Calculated properties

RbKSn2Bi2 (P3m1) / r²SCAN / lattice parameter a 4.550 Å / c lattice constant 13.37 Å
Cu4Ni3 (R3m, #160), Ag-for-Cu substitution (Ag_Cu) (site 1 of 4), doped with 25% silver / r²SCAN / lattice parameter a 2.576 Å / c lattice constant 43.71 Å / doped-site bond distance d_avg, averaged over the 12 nearest neighbours 2.666 Å / ΔV_atom/V_atom 8.782 %
SnGe4SiN8 (I-4, #82), Al-for-Ge substitution (Al_Ge), 1/8 substitution / r²SCAN / lattice parameter a 6.872 Å / c lattice constant 6.887 Å / doped-site bond distance d_avg, averaged over the 4 nearest neighbours 1.871 Å / ΔV_atom/V_atom 0.248 %
Cd2Pb4Se5Te (P-3m1, #164) / r²SCAN / lattice parameter a 4.297 Å / c lattice constant 21.06 Å
CaCuBN (P4/nmm), Pb substituting for Ca, 1 in 8 / r²SCAN / lattice parameter a 3.547 Å / c lattice constant 7.975 Å / doped-site bond distance d_avg, averaged over the 5 nearest neighbours 2.657 Å / ΔV_atom/V_atom 2.803 %
Ni3PtSi4 (P21/m, #11) / r²SCAN / lattice parameter a 5.240 Å / length of lattice vector b 3.401 Å / c lattice constant 11.42 Å / crystallographic density Dx 7.891 g/cc / ⟨dNN⟩ 2.300 Å / ∠(a, c) of the conventional cell 90.23 degrees
AlGa3Sb4 (C2221, #20) / r²SCAN / lattice parameter a 12.30 Å / length of lattice vector b 12.30 Å / c lattice constant 6.131 Å
CsSrF3 (cesium strontium trifluoride) (Pm-3m, #221) / HSE06 / lattice parameter a 4.788 Å; vs measured: a = 4.75 Å
tetragonal zircon bismuth vanadium tetraoxide, As-for-vanadium substitution (As_V), 1/6 substitution / r²SCAN / lattice parameter a 7.300 Å / c lattice constant 6.442 Å / doped-site bond distance d_avg, averaged over the 4 nearest neighbours 1.696 Å / ΔV_atom/V_atom -0.084 %
Cu2HgSiS4 (Pmn21), Mn substituting for Si, 1 in 4 / r²SCAN / lattice parameter a 7.621 Å / length of lattice vector b 6.473 Å / c lattice constant 6.300 Å / doped-site bond distance d_avg, averaged over the 4 nearest neighbours 2.286 Å / ΔV_atom/V_atom 1.098 %
C11b Cr2Al (I4/mmm), Rh substituting for Cr, 1 in 18 / r²SCAN / lattice parameter a 2.921 Å / c lattice constant 8.722 Å / doped-site bond distance d_avg, averaged over the 4 nearest neighbours 2.516 Å / ΔV_atom/V_atom 0.481 %
Al4Cu3AgTi4 (Amm2, #38) / r²SCAN / lattice parameter a 8.140 Å / length of lattice vector b 5.098 Å / c lattice constant 8.715 Å
scheelite-type yttrium vanadate, Ce-for-Y substitution (Ce_Y), doped with 12.5% cerium / PBEsol / lattice parameter a 5.020 Å / c lattice constant 11.17 Å / doped-site bond distance d_avg, averaged over the 8 nearest neighbours 2.403 Å / ΔV_atom/V_atom 0.969 %
Ag7Rh (Fm-3m, #225) / r²SCAN / lattice parameter a 8.122 Å
InZnAg (P3m1, #156), Cd-for-In substitution (Cd_In), 1/9 substitution / r²SCAN / lattice parameter a 3.114 Å / c lattice constant 6.745 Å / doped-site bond distance d_avg, averaged over the 12 nearest neighbours 3.020 Å / ΔV_atom/V_atom -0.717 %
beta-TaNO (P21/c), Au substituting for Ta, 1 in 8 / r²SCAN / lattice parameter a 5.027 Å / length of lattice vector b 5.010 Å / c lattice constant 5.223 Å / doped-site bond distance d_avg, averaged over the 7 nearest neighbours 2.164 Å / ΔV_atom/V_atom 1.571 %
Y6C2PS3 (C2/m, #12), N-for-C substitution (N_C), 1/6 substitution / r²SCAN / lattice parameter a 6.588 Å / length of lattice vector b 11.40 Å / c lattice constant 6.738 Å / doped-site bond distance d_avg, averaged over the 6 nearest neighbours 2.549 Å / ΔV_atom/V_atom -0.796 %
FeCaSbO5 (C2/c, #15) / r²SCAN / lattice parameter a 6.735 Å / length of lattice vector b 9.203 Å / c lattice constant 7.340 Å
V3Ba2O9 (P21, #4), Cr-for-vanadium substitution (Cr_V) (site 3 of 3), 1/6 substitution / r²SCAN / lattice parameter a 8.501 Å / length of lattice vector b 5.807 Å / c lattice constant 9.387 Å / d_avg (doped site to nearest atom) 1.907 Å / ΔV_atom/V_atom 0.434 %
WO3 (P4/nmm) / r²SCAN / lattice parameter a 5.327 Å; vs measured: a = 5.25, c = 3.915 Å (tetragonal, above 700 °C)
HfSe3 (P21/m), Si substituting for Se (site 1 of 3), 8.33% Si / r2SCAN+rVV10 / lattice parameter a 5.380 Å / length of lattice vector b 3.645 Å / c lattice constant 9.451 Å / d_avg (doped site to nearest atom) 2.272 Å / ΔV_atom/V_atom -2.616 %
WZrN2 (P-6m2, #187), H-for-N substitution (H_N) (next to 2 W and 3 Zr), 1/16 substitution / r²SCAN / lattice parameter a 3.626 Å / c lattice constant 4.447 Å / doped-site bond distance d_avg, averaged over the 5 nearest neighbours 2.103 Å / ΔV_atom/V_atom -0.771 %
Sn2TiS6 (P-31m, #162), Sb-for-Sn substitution (Sb_Sn), doped with 16.7% antimony / r2SCAN+D3(BJ) / lattice parameter a 6.247 Å / c lattice constant 5.851 Å / doped-site bond distance d_avg, averaged over the 6 nearest neighbours 2.546 Å / ΔV_atom/V_atom -0.041 %
Li2CaI4 (C2/m) / HSE06 / lattice parameter a 14.97 Å / length of lattice vector b 4.622 Å / c lattice constant 7.772 Å / crystallographic density Dx 3.559 g/cc / ⟨dNN⟩ 2.802 Å / ∠(a, c) of the conventional cell 103.1 degrees